MgMnGe<sub>2</sub>O<sub>6</sub> (space group C2/c) | PBE+U | formation energy -2.33 eV/atom
ilmenite-type LiNbO3 (space group R-3) | WC | energy relative to the C2/c structure -31.45 meV/atom
MgZnO<sub>2</sub> (space group R-3m), (0001) plane strained biaxially by -1.5% | PBEsol | energy relative to the unstrained cell 4.889 meV/atom | mean in-plane stress, positive in tension -5.499 GPa
boron nitride (space group P-6m2), under biaxial strain of +3% in the (0001) plane, other dimensions fixed | HSE06@PBE | calculated band gap 5.46 eV; vs measured: unstrained BN (P-6m2): optical gap 6.04 eV (deep-UV cryogenic micro-photoluminescence of the exciton)
Ge<sub>3</sub>Si<sub>11</sub> (space group Imm2), pressure: 1.5 GPa | PBEsol | hole mass (harmonic mean over directions) 0.199 m_e
LiH<sub>2</sub>N (space group Pccn) | PBE+D3 (remark: doubtful: it includes the strain energy of another functional's geometry) | energy relative to the I-4 structure 18.82 meV/atom
Sc<sub>2</sub>CaSnO<sub>6</sub> (space group R3) | r²SCAN | hole mass (harmonic mean over directions) 2.960 m_e
LaYNb<sub>2</sub>O<sub>8</sub> (space group I-4) | RPBE (remark: doubtful) | hole mass (harmonic mean over directions) 2.233 m_e
Ti<sub>2</sub>VC<sub>3</sub> (space group I4/mmm) | MACE-MPA-0 (machine-learned potential) (remark: without LO-TO splitting) | highest zone-center phonon frequency 640 cm-1
CeIr<sub>5</sub> (space group P6/mmm) | LDA | density of states within about 0.2 eV of the Fermi level 1.271 states/eV per atom
thorium titanate (space group C2/c), uniaxial strain ε = +1% along [010] | r2SCAN+rVV10 | calculated smallest direct gap 3.827 eV
Pb2SbBr (space group P3m1), +0.75% biaxial strain in the (0001) plane | r²SCAN | strain normal to the (0001) plane -0.981 %
CuBiSbCl (space group P3m1) | PBE+D3(BJ) | density 6.067 g/cm³ | mean distance to the nearest neighbour 2.561 Å | lattice constant a 4.022 Å | lattice constant c 8.396 Å | mean distance from the Sb site to its first shell of neighbours 2.540 Å
ScInAl<sub>2</sub>O<sub>6</sub> (space group Cm) | MACE-MPA-0+D3(BJ) (machine-learned potential) | formation energy -2.98 eV/atom
PbCr<sub>2</sub>O<sub>4</sub> (space group Ama2) | PBE+U | lattice constant a 8.512 Å | lattice constant b 10.49 Å | lattice constant c 5.244 Å
Ti<sub>4</sub>CN<sub>3</sub> (space group C2/m) | MACE-MPA-0 (machine-learned potential) | volume 9.6 Å³/atom